Calculated properties

Calculations on FrCuPuS3 [Cmcm] with r2SCAN+rVV10 (remark: has imaginary modes) yield a largest imaginary phonon frequency of -62 1/cm.
Calculations on MgCs2H4 [I4/mmm] with r2SCAN yield an average volume per atom of 19.5 Å³/atom. In experiments on MgCs2H4 (Pnma), the volume is 23.59 Å³/atom (diffraction).
With r2SCAN+U, we obtain for CuNiAuO4 [Imma] an average Cu vibrational frequency ωav of 149 1/cm, an average Ni vibrational frequency ωav of 231 1/cm, an average Au vibrational frequency ωav of 176 1/cm and an average O vibrational frequency ωav of 403 1/cm.
Calculations on beta-B2O3 with r2SCAN yield an electronic dielectric constant of 2.89, a vibrational part of the static dielectric constant of 3.31, an optical refractive index of 1.70, a birefringence of 0.030, a below-bandgap Fresnel reflectance of 0.067 and an optical polarizability of 3.44 Å³ per formula unit. In the lab, B2O3 (amorphous) shows a refractive index of 1.465 (at 546.1 nm, 293 K). In the lab, B2O3 (hexagonal, P3121) shows a size of the birefringence of 0.033.